Computed values

compound  space group  functional  result  measured
Na3PbSb3Te7  R3, no. 146  r2SCAN+rVV10  electron effective mass for density of states calculations 1.77 m_0; minimum directional electron effective mass 0.18 m_0; largest principal value of the conduction-band effective mass tensor 0.30 m_0; energy of the next band above the CBM at the same k-point, relative to the CBM 0.26 eV; valence-band DOS effective mass 0.92 m_0; minimum eigenvalue of the hole effective-mass tensor 0.35 m_0  -
Na2SrCdSb2  Pmc21  DFT-r2SCAN  electron effective mass for density of states calculations 0.11 m_0; minimum directional electron effective mass 0.10 m_0; largest principal value of the conduction-band effective mass tensor 0.16 m_0; energy of the next band above the CBM at the same k-point, relative to the CBM 0.59 eV; valence-band DOS effective mass 1.33 m_0; minimum eigenvalue of the hole effective-mass tensor 0.21 m_0  -
AlS (aluminium monosulfide)  P-3m1, no. 164  r2SCAN+rVV10  electron effective mass for density of states calculations 1.34 m_0; minimum directional electron effective mass 0.54 m_0; largest principal value of the conduction-band effective mass tensor 0.62 m_0; energy of the next band above the CBM at the same k-point, relative to the CBM 1.50 eV; valence-band DOS effective mass 3.39 m_0; minimum eigenvalue of the hole effective-mass tensor 0.28 m_0  -
CuI  P63/mmc  DFT-r2SCAN  electron effective mass for density of states calculations 0.30 m_0; minimum directional electron effective mass 0.18 m_0; largest principal value of the conduction-band effective mass tensor 0.40 m_0; energy of the next band above the CBM at the same k-point, relative to the CBM 1.24 eV; valence-band DOS effective mass 3.32 m_0; minimum eigenvalue of the hole effective-mass tensor 1.78 m_0  CuI (F-43m): electron mass 0.3 m_e (quoted handbook value); CuI (γ, F-43m): hole mass 1.4 m_e
Li2N2Th  P-3m1, no. 164  r2SCAN+rVV10  electron effective mass for density of states calculations 3.07 m_0; minimum directional electron effective mass 0.94 m_0; largest principal value of the conduction-band effective mass tensor 0.98 m_0; energy of the next band above the CBM at the same k-point, relative to the CBM 1.80 eV; valence-band DOS effective mass 1.32 m_0; minimum eigenvalue of the hole effective-mass tensor 0.83 m_0  -
Y6NiI10  P-1  r2SCAN+rVV10  electron effective mass for density of states calculations 1.40 m_0; minimum directional electron effective mass 0.63 m_0; largest principal value of the conduction-band effective mass tensor 1.28 m_0; energy of the next band above the CBM at the same k-point, relative to the CBM 0.80 eV; valence-band DOS effective mass 2.44 m_0; minimum eigenvalue of the hole effective-mass tensor 0.98 m_0  -
ilmenite-type calcium metastannate  -  DFT-r2SCAN  electron effective mass for density of states calculations 0.39 m_0; minimum directional electron effective mass 0.37 m_0; largest principal value of the conduction-band effective mass tensor 0.46 m_0; energy of the next band above the CBM at the same k-point, relative to the CBM 3.42 eV; valence-band DOS effective mass 16.57 m_0; minimum eigenvalue of the hole effective-mass tensor 3.42 m_0  -
BI5Pb  P4/n, no. 85  r2SCAN+rVV10  electron effective mass for density of states calculations 2.74 m_0; minimum directional electron effective mass 0.11 m_0; largest principal value of the conduction-band effective mass tensor 5.40 m_0; energy of the next band above the CBM at the same k-point, relative to the CBM 0.03 eV; valence-band DOS effective mass 1.16 m_0; minimum eigenvalue of the hole effective-mass tensor 0.21 m_0  -
Li2S4SiTl2  C222, no. 21  DFT-r2SCAN  electron effective mass for density of states calculations 1.03 m_0; minimum directional electron effective mass 0.48 m_0; largest principal value of the conduction-band effective mass tensor 1.14 m_0; energy of the next band above the CBM at the same k-point, relative to the CBM 0.58 eV; valence-band DOS effective mass 3.77 m_0; minimum eigenvalue of the hole effective-mass tensor 1.19 m_0  -
defect chalcopyrite CdIn2Se4  I-4  r2SCAN+rVV10  electron effective mass for density of states calculations 0.15 m_0; minimum directional electron effective mass 0.14 m_0; largest principal value of the conduction-band effective mass tensor 0.18 m_0; energy of the next band above the CBM at the same k-point, relative to the CBM 1.80 eV; valence-band DOS effective mass 1.69 m_0; minimum eigenvalue of the hole effective-mass tensor 0.76 m_0  CdIn2Se4 (phase not stated): electron mass 0.15 m_e (approximate, thermoelectric power)
Br2CLu2  R-3m, no. 166  r2SCAN+D4  electron effective mass for density of states calculations 2.23 m_0; minimum interband spacing to the next-higher band over near-edge electron states 3.41 eV; minimum directional electron effective mass 0.35 m_0; largest principal value of the conduction-band effective mass tensor 12.18 m_0; energy of the next band above the CBM at the same k-point, relative to the CBM 3.63 eV; valence-band DOS effective mass 3.39 m_0  -
ordered CaMn2As1.5P0.5  C2/m, no. 12  r2SCAN+rVV10  electron effective mass for density of states calculations 1.45 m_0; minimum directional electron effective mass 1.00 m_0; largest principal value of the conduction-band effective mass tensor 1.51 m_0; energy of the next band above the CBM at the same k-point, relative to the CBM 0.04 eV; valence-band DOS effective mass 0.83 m_0; minimum eigenvalue of the hole effective-mass tensor 0.35 m_0  -
BaMnAsF  P4/nmm  r2SCAN+rVV10  electron effective mass for density of states calculations 5.84 m_0; minimum directional electron effective mass 2.00 m_0; largest principal value of the conduction-band effective mass tensor 12.96 m_0; energy of the next band above the CBM at the same k-point, relative to the CBM 0.00 eV; valence-band DOS effective mass 3.34 m_0; minimum eigenvalue of the hole effective-mass tensor 0.48 m_0  -
alpha-CsPbI3  Pm-3m  r2SCAN+rVV10  electron effective mass for density of states calculations 0.73 m_0; minimum directional electron effective mass 0.21 m_0; largest principal value of the conduction-band effective mass tensor 0.21 m_0; energy of the next band above the CBM at the same k-point, relative to the CBM 0.00 eV; valence-band DOS effective mass 0.14 m_0; minimum eigenvalue of the hole effective-mass tensor 0.15 m_0  -
Lu3GaO6  R-3  DFT-r2SCAN  electron effective mass for density of states calculations 0.41 m_0; minimum directional electron effective mass 0.40 m_0; largest principal value of the conduction-band effective mass tensor 0.48 m_0; energy of the next band above the CBM at the same k-point, relative to the CBM 1.22 eV; valence-band DOS effective mass 6.91 m_0; minimum eigenvalue of the hole effective-mass tensor 2.49 m_0  -
LuI3 (lutetium triiodide)  P63/mmc, no. 194  r2SCAN+D4  electron effective mass for density of states calculations 1.07 m_0; minimum interband spacing to the next-higher band over near-edge electron states 0.12 eV; minimum directional electron effective mass 0.28 m_0; largest principal value of the conduction-band effective mass tensor 2.48 m_0; energy of the next band above the CBM at the same k-point, relative to the CBM 0.27 eV; valence-band DOS effective mass 2.51 m_0  -
willemite-II trisilicon tetranitride  I-43d, no. 220  DFT-r2SCAN  electron effective mass for density of states calculations 3.89 m_0; minimum directional electron effective mass 0.80 m_0; largest principal value of the conduction-band effective mass tensor 0.80 m_0; energy of the next band above the CBM at the same k-point, relative to the CBM 0.13 eV; valence-band DOS effective mass 16.57 m_0; minimum eigenvalue of the hole effective-mass tensor 1.46 m_0  Si3N4 (amorphous): electron mass 0.5 m_e (film, approximate value)
Cs3O3Sb  P213, no. 198  DFT-r2SCAN  electron effective mass for density of states calculations 9.47 m_0; minimum directional electron effective mass 2.41 m_0; largest principal value of the conduction-band effective mass tensor 2.41 m_0; energy of the next band above the CBM at the same k-point, relative to the CBM 0.00 eV; valence-band DOS effective mass 8.09 m_0; minimum eigenvalue of the hole effective-mass tensor 4.45 m_0  -
InLiO6Si2 clinopyroxene  -  DFT-r2SCAN  electron effective mass for density of states calculations 0.47 m_0; minimum directional electron effective mass 0.45 m_0; largest principal value of the conduction-band effective mass tensor 0.52 m_0; energy of the next band above the CBM at the same k-point, relative to the CBM 2.86 eV; valence-band DOS effective mass 7.50 m_0; minimum eigenvalue of the hole effective-mass tensor 3.48 m_0  -
BaCu2O2  I41/amd, no. 141  DFT-r2SCAN  electron effective mass for density of states calculations 0.41 m_0; minimum directional electron effective mass 0.30 m_0; largest principal value of the conduction-band effective mass tensor 0.84 m_0; energy of the next band above the CBM at the same k-point, relative to the CBM 0.74 eV; valence-band DOS effective mass 2.14 m_0; minimum eigenvalue of the hole effective-mass tensor 0.73 m_0  -
CaMn2Sb2  P-3m1, no. 164  r2SCAN+rVV10  electron effective mass for density of states calculations 2.67 m_0; minimum directional electron effective mass 0.77 m_0; largest principal value of the conduction-band effective mass tensor 1.33 m_0; energy of the next band above the CBM at the same k-point, relative to the CBM 0.85 eV; valence-band DOS effective mass 0.78 m_0; minimum eigenvalue of the hole effective-mass tensor 0.31 m_0  -
CuK2Sb  Cmcm, no. 63  r2SCAN+rVV10  electron effective mass for density of states calculations 0.51 m_0; minimum directional electron effective mass 0.23 m_0; largest principal value of the conduction-band effective mass tensor 0.85 m_0; energy of the next band above the CBM at the same k-point, relative to the CBM 0.42 eV; valence-band DOS effective mass 1.72 m_0; minimum eigenvalue of the hole effective-mass tensor 1.60 m_0  -
Mg3TeO6 (magnesium orthotellurate)  R-3, no. 148  DFT-r2SCAN  electron effective mass for density of states calculations 0.45 m_0; minimum directional electron effective mass 0.44 m_0; largest principal value of the conduction-band effective mass tensor 0.49 m_0; energy of the next band above the CBM at the same k-point, relative to the CBM 1.63 eV; valence-band DOS effective mass 12.79 m_0; minimum eigenvalue of the hole effective-mass tensor 6.44 m_0  -
ordered In0.2Al0.8P  I-4, no. 82  r2SCAN+rVV10  electron effective mass for density of states calculations 0.62 m_0; minimum directional electron effective mass 0.33 m_0; largest principal value of the conduction-band effective mass tensor 0.42 m_0; energy of the next band above the CBM at the same k-point, relative to the CBM 0.69 eV; valence-band DOS effective mass 2.23 m_0; minimum eigenvalue of the hole effective-mass tensor 0.60 m_0  -